DFT results

DSH predicts that Bi₂CdCaS₄Br₂ (C2/m) has a calculated VBM–CBM gap of 3.01 eV.
r²SCAN+D3(BJ) predicts that GaS (R3m) (+3% biaxial strain in the (0001) plane) has a unit-cell edge length a of 3.684 angstrom, a lattice parameter c of 22.76 angstrom, a ρ_calc of 3.791 g/cm^3, a mean nearest-neighbor separation of 2.358 angstrom, a minimum distance from Ga to its nearest neighbors of 2.358 angstrom and a longest Ga–neighbour distance in the first coordination sphere of 2.438 angstrom. In the lab, unstrained GaS (3-layer polytype, R3m) shows a = 3.601, c = 23.38 Å (powder, X-ray diffraction). In the lab, unstrained GaS (hexagonal, P63/mmc) shows a density of 3.75 g/cm³.
HSE06+D3 predicts that ZrS2 (P63mc) has a lowest optical phonon frequency at Γ (imaginary shown as negative) of 16.37 cm⁻¹.
DFT (r2SCAN) predicts that Rb₆OTe₂ (Fm3̄m) has a mean atomic volume of 37.9 A^3/atom.
DFT (r2SCAN) gives Al₂B₃P₄Sb (R3m) a calculated VBM–CBM gap of 0.69 eV.
LDA+U predicts that KCoO2 (P4/nmm) (+2% biaxial strain in the (001) plane) (remark: not the ground state) has a maximum local spin moment of 2.986 μB.
DFT-PBEsol predicts that HfZr₃CN₃ (Amm2) (in the unit cell of Zr₃NbCN₃) has a calculated VBM–CBM gap of 0.00 eV.
DFT-PBEsol gives GaPbIO6 (P312) (+1% biaxial strain in the (0001) plane, other dimensions held) an E_strain of 2.655 meV per atom and an avg. in-plane stress (+ = tension) of 3.005 GPa.
HSE06+D3(BJ) predicts that ZrP₂O₆F₂ (P3̄m1) (+2% (0001) biaxial strain) has a lowest optical phonon frequency at Γ (imaginary shown as negative) of 63.73 cm⁻¹.
DFT (r2SCAN) gives ZnRhMg (Amm2) (+3% (100) biaxial strain) a density of states N(E) averaged over approximately E_F ± 0.2 eV of 0.245 states/eV per atom, an E_strain of 17.33 meV per atom and an avg. in-plane stress (+ = tension) of 5.899 GPa.
DFT (r2SCAN) gives orthorhombic V₂O₅ (Pmmn) (+3% biaxial strain parallel to (100), zero out-of-plane strain) an ε(0) of 17.5. In experiments on unstrained V2O5 (Pmmn), the static permittivity is 13.8.
DFT-PBEsol gives magnesite (MgCO₃) (external pressure of 10 GPa) a mean atomic volume of 8.6 A^3/atom. In experiments on MgCO3 (R-3c) at ambient pressure, the volume is 9.30 Å³/atom (diffraction).
PET-OMAD-S (machine-learned potential) predicts that RhPtIrAl3 (P4mm) has a single-crystal elastic constant C44 of 102.8 GPa, a Poisson's ratio (Hill) of 0.334, an aggregate compressional wave velocity V_P of 5.076 km/s, a polycrystalline shear wave velocity of 2.537 km/s and an elastic Debye temperature θ_D of 354.8 K.
DFT-PBEsol predicts that In5Al (C2/m) has a mean atomic volume of 24.2 A^3/atom.
DFT (LDA) predicts that Mg6Ga3Si2Ge (C2) has a mean atomic volume of 19.1 A^3/atom.
DFT-PBEsol gives Zn3S2Se (I-4m2) (-1.5% biaxial strain in the (100) plane, other dimensions held) an E_strain of 6.357 meV per atom and an avg. in-plane stress (+ = tension) of -2.805 GPa.
DFT-PBEsol predicts that V₂Ta₂CN (P3m1) (in the unit cell of Ta₂Nb₂CN) has a density of states N(E) averaged over approximately E_F ± 0.2 eV of 0.548 states/eV per atom, an isotropically averaged Drude plasma energy of 3.593 eV, a ħω_p,ab of 3.566 eV, a Drude ħω_p (c-axis component) of 3.647 eV, a direction-averaged resistivity scaling figure of merit (ρ_0λ) of 14.07 10⁻¹⁶ Ω m² and a ρλ figure of merit for basal-plane transport of 13.47 10⁻¹⁶ Ω m².
DFT (LDA) predicts that MoWO₄ (Cmmm) (uniaxial strain ε = -0.75% along [001]) has a density of states N(E) averaged over approximately E_F ± 0.2 eV of 0.283 states/eV per atom.
SCAN gives ZnSrO₂ (P4/mmm) a density of states N(E) averaged over approximately E_F ± 0.2 eV of 0.060 states/eV per atom.
SevenNet-0 (machine-learned potential) predicts that Al₂PdCuHf₂ (C2/m) has a polycrystalline shear modulus in the Voigt-Reuss-Hill approximation of 31.29 GPa, a VRH Young's modulus of 87.12 GPa, a Poisson's ratio (Hill) of 0.392, an aggregate compressional wave velocity V_P of 4.268 km/s, a polycrystalline shear wave velocity of 1.797 km/s and an elastic Debye temperature θ_D of 237.2 K.
DFT (r2SCAN) gives Ag₃Ti (P6₃/mmc) (+2% (0001) biaxial strain) (remark: doubtful) a mean atomic volume of 17.7 A^3/atom.
hybrid DFT (HSE06) predicts that Ti₂LiC (R3m) has a mean atomic volume of 15.1 A^3/atom.
DFT (r2SCAN) predicts that AlScN₂ (P4/mmm) (+2.4% (001) biaxial strain) has a unit-cell edge length a of 3.123 angstrom, a lattice parameter c of 4.258 angstrom, a ρ_calc of 3.998 g/cm^3, a mean nearest-neighbor separation of 2.129 angstrom, a minimum distance from Al to its nearest neighbors of 2.129 angstrom and a longest Al–neighbour distance in the first coordination sphere of 2.208 angstrom.
DFT-PBEsol gives ScInSe3 (P21/m) a calculated lowest direct band-gap energy E_dir of 1.023 eV.